Compound	Space group	Case	Method	Remark	Result	experiment
cubic HfFe$_4$Pd	F-43m, no. 216	-	WC	-	theoretical band gap 0.00 eV	-
rhombohedral ordered Hg$_{0.25}$Zn$_{0.75}$S$_{0.75}$Se$_{0.25}$	R3m, no. 160	-	r2SCAN meta-GGA	without LO-TO splitting	highest zone-center phonon frequency 335 cm-1	-
monoclinic Hf$_3$N$_4$	C2/m, no. 12	-	PET-MAD-S 1.6 (machine-learned potential)	-	mean lattice thermal conductivity at 300 K 12.53 W/(m K); mean lattice thermal conductivity at 300 K with a single isotope of each element 12.60 W/(m K)	-
rhombohedral La$_2$FeNiO$_6$	R-3, no. 148	-	DFT (PBEsol)	-	transverse speed of sound in a polycrystal 2.344 km/s; elastic Debye temperature 353.7 K	-
trigonal Hf$_2$SnS$_2$Se$_4$	P3m1, no. 156	(0001) plane strained biaxially by -3%	PET-OMAD-S+D3(BJ) (machine-learned potential)	without LO-TO splitting	highest zone-center phonon frequency 346 cm-1	-
orthorhombic BaO$_4$IBr	Aea2, no. 41	-	HSE06 hybrid DFT	doubtful: it includes the strain energy of another functional's geometry	energy of mixing from BaO4Br2 and BaO4I2 in the Ccce structure -0.395 meV/atom	-
rhombohedral Rb$_2$ScInBr$_6$	R-3, no. 148	-	r2SCAN meta-GGA	-	highest zone-centre vibration of the computed cell 221.5 cm⁻¹	-
TaPtSe3Te	Cm	-1.2% biaxial strain in the (100) plane	HSE06+D3(BJ)	-	density of states within about 0.2 eV of the Fermi level 0.399 states/eV per atom; energy relative to the unstrained cell 3.077 meV/atom; mean in-plane stress, positive in tension -1.870 GPa	-
triclinic ordered CdNSe$_{1.5}$S$_{1.5}$	P1, no. 1	-	optB88-vdW	-	density of states within about 0.4 eV of the Fermi level 0.192 states/eV per atom	-
Ba3SrCa2S6	Cm	-	HSE06 hybrid DFT	doubtful	mean electron effective mass 0.43 m_e	-
monoclinic Ag$_3$Al$_5$	P2/m, no. 10	-	HSE06 hybrid DFT	-	volume 16.7 Å³/atom	-
Rb2TeS2	Cmc21	+1% biaxial strain in the (001) plane	PET-OMAD-S+D3(BJ) (machine-learned potential)	-	volume 28.7 Å³/atom	-
rutile SnO$_2$	-	(100) plane strained biaxially by +1.5%	HISS	-	theoretical band gap 4.20 eV	SnO2 (P42/mnm): band gap 3.5 eV (n-type electrode)
rhombohedral AlB$_4$P$_5$	R3m, no. 160	-	PET-OMat-S (machine-learned potential)	without LO-TO splitting	highest zone-center phonon frequency 780 cm-1	-
beta-Nb2N	P-31m	-	DFT-LDA	doubtful: it includes the strain energy of another functional's geometry	formation energy -1.22 eV/atom	formation enthalpy -255.6 kJ/mol (298.15 K, combustion bomb calorimetry)
trigonal ordered KSnP$_{0.5}$Sb$_{0.5}$	P3m1, no. 156	cell parameters taken from Rb$_2$Sn$_2$PSb	MACE-MPA-0 (machine-learned potential)	without LO-TO splitting	highest zone-center phonon frequency 235 cm-1	-
Zn3CoN	P4/mmm	-	r2SCAN+rVV10	doubtful: the cell and its end members may not have kept one structure	energy of mixing from Co4N and Zn4N in the Pm-3m structure -14.64 meV/atom	-
triclinic BaGe$_2$O$_5$	P-1, no. 2	-	vdW-DF3-opt2	-	mean electron effective mass 0.32 m_e	-
cubic LaYCuZn	F-43m, no. 216	-	DFT-LDA	-	theoretical band gap 0.00 eV	-
rhombohedral Ba$_2$AgO$_2$I	R-3m, no. 166	-	r2SCAN meta-GGA	-	formation energy -2.12 eV/atom	-
tetragonal ordered Mg$_{0.6}$Hg$_{0.4}$Se	I-4m2, no. 119	-	r2SCAN meta-GGA	-	volume 27.6 Å³/atom	-
orthorhombic K$_2$TiRuO$_6$	Amm2, no. 38	-	DFT-LDA	-	density of states within about 0.2 eV of the Fermi level 0.259 states/eV per atom	-
Ba3Ga2WO9	P-3m1	on the lattice of Ba3In2WO9	HSE06+BSE	-	binding energy of the lowest direct exciton 0.545 eV; refractive index at 589 nm with excitons 2.265	-
orthorhombic VSe$_2$	Pnma, no. 62	cell parameters taken from HfSe$_2$	r2SCAN meta-GGA	-	net magnetic moment 0.71 μB/atom	-
orthorhombic La$_2$PdCuZn$_4$	Amm2, no. 38	-	DFT (PBEsol)	-	lowest optical phonon at the zone centre (negative if imaginary) 67.05 cm⁻¹; electron-phonon coupling constant λ 0.408; electrons' mean free path at 300 K 5.250 nm	-
tetragonal AgCdPO$_4$	I-4, no. 82	-	DFT (PBEsol)	-	shear modulus (Hill average) 9.41 GPa; Young's modulus (Hill average) 26.92 GPa; elastic constant C11 93.32 GPa; elastic constant C12 77.91 GPa; elastic constant C13 64.22 GPa	-
Sc6TeO12	R-3	-	HISS	-	volume 11.2 Å³/atom	-
tetragonal Ag$_2$ScBO$_4$	I-4, no. 82	-	CAM-B3LYP	-	theoretical band gap 5.56 eV	-
tetragonal W$_4$AlB	I422, no. 97	-	LAK	doubtful: it includes the strain energy of another functional's geometry	energy of mixing from W2B and W2Al in the I4/mcm structure 100.9 meV/atom	-
tetragonal ordered Hg$_{0.5}$Zn$_{0.5}$SiBi$_2$	I-4, no. 82	-	r2SCAN meta-GGA	-	formation energy 0.24 eV/atom	-
trigonal ordered LiNbSe$_{1.5}$S$_{0.5}$	P3m1, no. 156	+3% strain along the [11-20] axis, no transverse cell relaxation	DFT (PBEsol)	-	energy relative to the unstrained cell 7.653 meV/atom; uniaxial stress, positive in tension 4.625 GPa	-
trigonal SrLaAu$_2$Sb$_2$	P-3m1, no. 164	-	r2SCAN meta-GGA	-	formation energy -1.04 eV/atom	-